Computed values

KRb2TiCl6 (space group #148) was studied in DFT (PBEsol), where its E_f equals -1.90 eV per atom.
Neutral V_Cu in ScPd4CuGa2 (space group #123) (vs. pure elements, 32 atoms/cell) was studied in r2SCAN meta-GGA, where its formation enthalpy equals 0.62 eV.
Neutral V_In (site 3 of 4) in In7NP6 (space group #44) (cell size N_atoms = 28) was studied in HSE12 (remark: doubtful: the moment doesn't fit the electron count, so bands are partly filled on this k-mesh), where its computed energy gap between occupied and unoccupied states equals 0.000 eV, its net spin magnetization integrated over the cell equals 2 μB and its largest single-site spin moment (m_max) equals 0.857 μB.
Within DFT (PBEsol), neutral V_Cd (site 2 of 2) in MgCd2Zn4O7 (space group #8) (cell size N_atoms = 42) is found to have a net spin magnetization integrated over the cell of 1.99 μB and a largest single-site spin moment (m_max) of 0.104 μB.
Within r2SCAN meta-GGA, Al substituting for Zn (site 2 of 4) in BeZn4Se3Te2 (space group Imm2) (1 in 12) is found to have a substitution energy of 1.52 eV.
Within SevenNet-0 (machine-learned potential), La3MnFeSb3O14 (space group #166) is found to have a θD^el of 459.5 K.
Neutral Ni_As in CoNiAs (space group #62) (cell size N_atoms = 24) was studied in r2SCAN meta-GGA, where its average DOS within approximately ±0.4 eV of the Fermi level equals 0.628 states/eV per atom, its electron spin polarization in an energy window around EF equals -30.83 %, its net spin magnetization integrated over the cell equals 5.028 μB and its largest single-site spin moment (m_max) equals 1.160 μB.
N_S in TiNb3S6 (space group #182) (1 out of 24) was studied in PET-OMat-S (machine-learned potential), where its substitution energy equals 0.68 eV.
RaFAt (space group #129) was studied in HSE06 hybrid DFT, where its computed maximum bandgap in the neighbourhood of the Fermi energy equals 4.017 eV and its computed energy gap between occupied and unoccupied states equals 4.017 eV.
GaAl3N2P2(11-20) surface (space group #156) (3.5 Å thick) was studied in HSE06 hybrid DFT, where its computed VBM–CBM gap equals 3.58 eV.
CsRbInBiI6 (space group #216) was studied in PET-OMat-S (machine-learned potential) (remark: doubtful: the cell and its end members may not have kept one structure), where its mixing energy relative to Cs2InBiI6 and Rb2InBiI6 in the Fm-3m structure equals 0.106 meV/atom.
Au_Cu in Mg2NiCu (space group #225) (1 out of 8) was studied in WC, where its average DOS within approximately ±0.4 eV of the Fermi level equals 0.439 states/eV per atom.
Within DFT (PBEsol), Ta2NbGe2(100) surface (space group #127) (3.4 Å thick) is found to have a work function Φ of 4.52 eV.
Within PET-OMat-S (machine-learned potential), the (11-20) surface of LaPt4CuGa2 (space group R-3m) (10.6 Å film) is found to have an E_surf of 1.14 J/m^2.
Rb5Cl4I(100) surface (space group #12) (6.8 Å thick) was studied in HSE06 hybrid DFT, where its ionisation energy equals 5.78 eV.
Within r2SCAN meta-GGA, In_Al (5-fold site) in LaAl3Si (space group #107) (1 out of 15) is found to have a substitution energy of 0.31 eV.
Within HISS, the (100) surface of Pb2Sn2S3Te (space group P-1) (13.8 Å film) (remark: doubtful: the cells may differ in a second way, such as a distortion that only some of them made, so their differences needn't come from the stated change) is found to have an electron affinity χ of 4.06 eV.
K2PtI6 (space group #128) was studied in DFT (PBEsol), where its unit-cell parameter a equals 7.381 Å and its c equals 11.87 Å. When it is measured, a = 7.717, c = 11.454 Å (diffraction).
Within HSE06 hybrid DFT, neutral Lu_Y (site 2 of 3) in La2Y3LuO9 (space group #156) (cell size N_atoms = 45) is found to have a computed maximum bandgap in the neighbourhood of the Fermi energy of 5.501 eV and a computed energy gap between occupied and unoccupied states of 5.501 eV.
RbHgSbSe3(001) surface (space group #14) (12.6 Å thick) was studied in r2SCAN meta-GGA, where its electron affinity χ equals 2.83 eV.
Within DFT (PBEsol), Bi_Sb in rock-salt NpSb (1 out of 16) is found to have an average DOS within approximately ±0.4 eV of the Fermi level of 3.525 states/eV per atom, an electron spin polarization in an energy window around EF of 94.90 %, a net spin magnetization integrated over the cell of 63.04 μB and a largest single-site spin moment (m_max) of 3.615 μB.
Within GAM, Au_Co in Ni2In-type MnCoGe (1 out of 12) (remark: doubtful: it includes the strain energy of another functional's geometry) is found to have a substitution energy of 1.60 eV.
Within HSE06 hybrid DFT, neutral v_N (site 2 of 4) in Ti3V2CN4 (space group #107) (vs. pure elements, 50 atoms/cell) (remark: doubtful: it includes the strain energy of another functional's geometry) is found to have a formation enthalpy of 1.84 eV.
GaAlNAs (space group #31) was studied in mBEEF, where its computed VBM–CBM gap equals 0.00 eV.
ScAuCuGa (space group #216) was studied in HSE06 hybrid DFT, where its average DOS within approximately ±0.2 eV of the Fermi level equals 0.266 states/eV per atom and its average vF equals 7.580 10⁵ m/s.
Within r2SCAN meta-GGA, Ni8AgCu4Sn3 (space group #47) is found to have an average DOS within approximately ±0.4 eV of the Fermi level of 0.453 states/eV per atom.
Within HSE03, the (010) surface of Sc2Se3 (space group P21/m) (3.8 Å film) is found to have an ionisation energy of 6.54 eV.
La_Sr in SrCoGa5 (space group #123) (1 out of 4) was studied in HSE06 hybrid DFT, where its substitution energy equals -1.54 eV.
Within MS-PBEl, Cs2TcBr4I2(101) surface (space group #139) (12.4 Å thick) is found to have an average DOS within approximately ±0.2 eV of the Fermi level of 1.557 states/eV per atom.
Within r2SCAN meta-GGA, a (11-20)-oriented slab of Ca2LaAg2Ge2 (roughly 11 angstroms thick, using the ordered phase's crystallographic axes, outermost silver atoms replaced by lithium) is found to have a work function Φ of 2.89 eV.
tetragonal perovskite CsSrCl3 was studied in r2SCAN meta-GGA, where its E_f equals -2.62 eV per atom.
Sc2Ga3AlN6 (space group #65) was studied in TM, where its computed VBM–CBM gap equals 0.66 eV.